CaOHCl [P63mc, #186] by hybrid DFT (HSE06) => calculated min. direct gap 6.89 eV
CoAuSe2Br4 [C2/c] by hybrid DFT (HSE06) => calculated min. direct gap 1.66 eV
Ba3Sn2O9H4 [C2, #5] by r2SCAN+rVV10 => calculated min. direct gap 2.99 eV
PtPdMn2La4O12 [P-1, #2] by r2SCAN+U => calculated min. direct gap 0.74 eV
HoAl3B4O12 [R32, #155] by DFT (PBE) (remark: 4f levels left out) => calculated min. direct gap 5.68 eV
černýite (SnCdCu2S4) by hybrid DFT (HSE06) => calculated min. direct gap 1.07 eV [measured: band gap 1.29 eV (stannite, direct)]
NbCuO3 [C2/m, #12] by DFT (r2SCAN) => calculated min. direct gap 1.27 eV [measured: smallest direct gap 2.09 eV (powder, diffuse reflectance)]
HgAu2S2 [C2/c] by hybrid DFT (HSE06) => calculated min. direct gap 1.84 eV
Al2Bi2SrO7 [I4/mmm, #139] by r2SCANh => calculated min. direct gap 3.72 eV, crystal density 8.00 g/cm^3, signed distance to the hull of all other phases (positive above) 79 meV atom⁻¹
Mg3Ca3Sb4 [R3m, #160] by hybrid DFT (HSE06) => calculated min. direct gap 1.43 eV
PtNa2H4 [I4/mmm, #139] by r2SCANh => calculated min. direct gap 3.24 eV, crystal density 4.54 g/cm^3
Na3LiSn2O6 [C2/m] by r2SCANh => calculated min. direct gap 4.67 eV, calculated band gap including spin-orbit coupling 4.56 eV, crystal density 4.98 g/cm^3, signed distance to the hull of all other phases (positive above) -8 meV atom⁻¹